| crystal | symmetry | case | functional | remark | result | experiment |
|---|---|---|---|---|---|---|
| SnSi3C2Ge2 | Pm | +3.6% shear strain between [001] and [010] | r2SCAN meta-GGA | doubtful: a label or description may not fit the structure that was computed | longest distance from Ge to its first shell of neighbours 3.137 Å | - |
| Pb2S3Sn | Immm | (001) biaxial strain, ε = +4.5% | DFT (PBE) | without LO-TO splitting | highest zone-center phonon 197 cm⁻¹ | - |
| Ta2O5 | Cmmm | - | revPBE | - | volume 14 Å³ per atom | Ta2O5 (Pmmm): volume 12.73 Å³/atom (diffraction) |
| Ag3In3SbSn | Pmm2 | under uniaxial strain of +1.2% in the [010] direction | MACE-MPA-0 (machine-learned potential) | doubtful: it relaxed to a cell whose proportions differ from the given one's by over 8% | volume 24 Å³ per atom | - |
| chalcopyrite ZnGeP2 | I-42d | - | DFT (PBEsol) | without LO-TO splitting | highest zone-center phonon 386 cm⁻¹ | highest zone-centre phonon 399 cm⁻¹ (optical phonon spectroscopy) |
| As2In7P5 | R3m | - | WC | - | calculated smallest direct gap 0.238 eV | - |
| vysotskite (palladium sulfide) | P42/m | under an applied pressure of 12 GPa | DFT (PBEsol) | - | volume 16 Å³ per atom | PdS (P42/m) at ambient pressure: volume 17.08 Å³/atom (diffraction) |
| HfMo2IrO8 | C2/m | - | DFT (PBE) | - | mean distance from the Mo site to its 6 nearest neighbours 2.011 Å | - |
| ZrSi5N8 | I-4 | - | PET-MAD-S 1.6 (machine-learned potential) | without LO-TO splitting | highest zone-center phonon 991 cm⁻¹ | - |
| alpha-lithium aluminate | - | - | r2SCAN meta-GGA | - | volume 8 Å³ per atom | LiAlO2 (P41212): volume 10.43 Å³/atom (345 K, diffraction) |
| Fe2HfO6Pb | R32 | - | revTPSS | doubtful: it includes the strain energy of another functional's geometry | formation energy -1.7 eV per atom | - |
| rhombohedral aluminum carbide | - | (0001) biaxial strain, ε = -3% | r2SCAN meta-GGA | - | energy relative to the unstrained cell 31.95 meV/atom; mean in-plane stress, positive in tension -15.73 GPa | - |
| lithium niobite (LiNbO2) | - | - | GLLB-SC | - | electron effective mass 1.83 electron masses | - |
| MnO | R-3m | -1% uniaxial strain along [11-20] | SCAN | - | electron effective mass 0.33 electron masses | - |
| GaO4ScZn | R3m | - | PBE0 | - | calculated band gap 4.9 eV | - |
| GeNiPt7Si7 | Pm | under uniaxial strain of -1.2% in the [010] direction | PET-OMat-S (machine-learned potential) | - | volume 15 Å³ per atom | - |
| AgGaTe2 | I-42d | - | r2SCAN meta-GGA | - | volume 31 Å³ per atom | volume 29.51 Å³/atom (diffraction) |
| Al3GaIn3P7 | R3m | - | GFN1-xTB (tight binding) | - | elastic constant C44 26.43 GPa | - |
| lead sulfide | - | sheet | SevenNet-0 (machine-learned potential) | - | mean in-plane Young's modulus of the sheet 41.25 N/m | - |
| rubidium tetrafluoroferrate(III) | P4/mmm | (001) biaxial strain, ε = +3% | PET-OMat-S (machine-learned potential) | - | energy relative to the unstrained cell 12.00 meV/atom; mean in-plane stress, positive in tension 3.523 GPa | - |
| Li2NiAlO4 | C2/m | - | DFT (PBEsol) | - | shortest distance from Ni to its first shell of neighbours 1.924 Å; longest distance from Ni to its first shell of neighbours 1.968 Å | - |
| tetragonal silicon disulfide | I-42d | (001) biaxial strain, ε = -0.75% | DFT-LDA | - | energy relative to the unstrained cell 0.188 meV/atom; mean in-plane stress, positive in tension -0.142 GPa | - |
| Ir3O8Rh | Cmmm | - | MACE-MPA-0 (machine-learned potential) | without LO-TO splitting | highest zone-center phonon 649 cm⁻¹ | - |
| Al2Ga3P5 | I-4m2 | fixed Ga3Al2As5 cell | DFT (PBE) | - | mean distance to the nearest neighbour 2.485 Å; mean distance from the P site to its 4 nearest neighbours 2.487 Å | - |